{"compound": "cubic Cd3SiO5", "space_group": "No. 215", "method": "r2SCAN", "density [g/cm³]": 6.35, "energy above competing phases [meV/atom]": 89, "cohesive energy [eV/atom]": 4.23}
{"compound": "monoclinic MgSiAsP", "space_group": "No. 9", "method": "AFQMC on cohesion (against r2SCAN)", "correction by AFQMC to the cohesive energy [eV per atom]": 0.02}
{"compound": "monoclinic ZnBe2Se3", "space_group": "No. 9", "method": "r2SCAN", "net magnetic moment [μB/atom]": 0.0}
{"compound": "rock-salt MgS", "space_group": "Fm-3m", "method": "r2SCAN+rVV10", "density [g/cm³]": 2.68, "energy above competing phases [meV/atom]": -846, "cohesive energy [eV/atom]": 4.15, "experiment": "density = 2.68 g/cm³ (pycnometry), cohesive energy = 4.04 eV per atom (with the zero-point energy taken out)"}
{"compound": "wolframite-type MgWO4", "space_group": "No. 13", "method": "r2SCAN", "shear modulus [GPa]": 67, "Young's modulus [GPa]": 175}
{"compound": "orthorhombic TiTa2C3", "space_group": "No. 71", "system": "double counting: fixed, bands: pbesol, kelvin: 600", "method": "PBEsol+DMFT at 600 K with a fixed double counting", "magnetic ions' share of the states at the poorer edge of the gap by DMFT, taken as 0 if there is no gap or a wide band sets it [%]": 0.00}
{"compound": "orthorhombic NaSCN", "space_group": "No. 62", "method": "r2SCAN", "electronic permittivity by r2SCAN": 2.66}
{"compound": "orthorhombic MgRh2P", "space_group": "No. 62", "system": "(101) surface plane", "method": "r2SCAN", "surface energy [J/m2]": 1.5}
{"compound": "cementite-type Co3C", "method": "r2SCAN", "remark": "not an altermagnet", "spin polarisation of a current along its best direction [%]": 0.00, "largest altermagnetic splitting [eV]": 0.00, "mean altermagnetic splitting [eV]": 0.000}
{"compound": "monoclinic SrLaZnRuO6", "space_group": "No. 7", "method": "HSE06", "calculated least direct gap [eV]": 2.80, "density [g/cm³]": 6.58, "energy above competing phases [meV/atom]": -5}
{"compound": "monoclinic Hg4SiS6", "space_group": "No. 9", "method": "r2SCAN", "density [g/cm³]": 6.47, "energy above competing phases [meV/atom]": 13, "cohesive energy [eV/atom]": 2.57, "experiment": "density = 6.67 g/cm³ (monoclinic)"}
{"compound": "bavsiite (BaVSi2O7)", "method": "r2SCAN+U", "largest atomic moment [μB]": 0.70, "magnetisation [T]": 0.00, "lead of parallel spins over the best other order [meV per magnetic atom]": -2}
{"compound": "tetragonal PtSe", "space_group": "No. 131", "method": "HSE06", "net magnetic moment [μB/atom]": 0.0}
{"compound": "orthorhombic Mn2Ir", "space_group": "No. 63", "method": "PBEsol+DMFT at 600 K with a fixed double counting", "magnetic ions' share of the states at the poorer edge of the gap by DMFT, taken as 0 if there is no gap or a wide band sets it [%]": 0.00}
{"compound": "orthorhombic Sr2EuAs4", "space_group": "No. 43", "system": "compare: elements", "method": "RPBE", "band gap in RPBE [eV]": 0.00}
{"compound": "monoclinic SbSe2", "space_group": "No. 12", "method": "the RPA on the rivals' mixture (on r2SCAN's orbitals)", "energy above the rivals' mixture by the RPA [meV per atom]": -6}
{"compound": "monoclinic LiTlCl4", "space_group": "No. 12", "method": "r2SCAN+rVV10", "bulk modulus [GPa]": 19}
{"compound": "KBaI3", "space_group": "R3c", "system": "species: I", "method": "r2SCAN+rVV10", "energy to give off solid I [eV per I atom]": 3.14, "mass that the first step gives off as I [%]": 45.6}
{"compound": "Ba4SrO5", "space_group": "R-3m", "method": "the RPA on formation and cohesion (on r2SCAN's orbitals)", "formation energy by the RPA [eV per atom]": -2.83, "cohesive energy by the RPA [eV per atom]": 4.93}
{"compound": "MnFeP2", "space_group": "Pmc21", "method": "the RPA on a reaction (on r2SCAN's orbitals)", "energy given off on taking up solid S by the RPA [eV per S atom]": 1.77}
{"compound": "Mn2GeO4", "space_group": "Pbam", "method": "r2SCAN+U", "formation energy [eV/atom]": -2.0}
{"compound": "trigonal MnCo2Ga3", "space_group": "No. 164", "method": "r2SCAN", "bulk modulus [GPa]": 154}
{"compound": "D011 NiAl3", "system": "(111) surface plane, spin-unpolarized", "method": "r2SCAN", "work function [eV]": 4.1}
{"compound": "monoclinic ZnC5PO3NH6Cl2", "space_group": "No. 14", "method": "G0W0@r2SCAN (with r2SCAN's spin-orbit coupling added)", "calculated least direct gap by G0W0 with spin-orbit coupling [eV]": 6.38, "calculated excess of the least direct gap over the band gap by G0W0 with spin-orbit coupling [eV]": 0.02}
{"compound": "Cs2Al2Sb2O7", "space_group": "P-3m1", "method": "HSE06", "calculated band gap [eV]": 4.7}
{"compound": "monoclinic K2SnTe4", "space_group": "No. 14", "method": "HSEsol", "formation energy [eV/atom]": -0.6}
{"compound": "orthorhombic ScTi2N", "space_group": "No. 65", "method": "r2SCAN", "formation energy [eV/atom]": -1.0}
{"compound": "antiperovskite Nd3SnN", "space_group": "No. 221", "method": "r2SCAN", "density [g/cm³]": 7.50, "energy above competing phases [meV/atom]": -22, "states at Fermi level [per eV per atom]": 0.58}
{"compound": "tetragonal ZrZn2Sn", "space_group": "No. 123", "method": "r2SCAN", "density [g/cm³]": 7.80, "energy above competing phases [meV/atom]": -5, "cohesive energy [eV/atom]": 3.32, "states at Fermi level [per eV per atom]": 0.26}
{"compound": "LaPS3", "space_group": "Pna21", "method": "the RPA on the bulk modulus (on r2SCAN's orbitals)", "bulk modulus by the RPA [GPa]": 60.1}
{"compound": "hexagonal TiCrAs", "space_group": "No. 189", "system": "(11-21) surface plane", "method": "r2SCAN", "surface energy [J/m2]": 1.4}
{"compound": "monoclinic Hf3C2O", "space_group": "No. 12", "method": "r2SCAN", "net magnetic moment [μB/atom]": 0.0}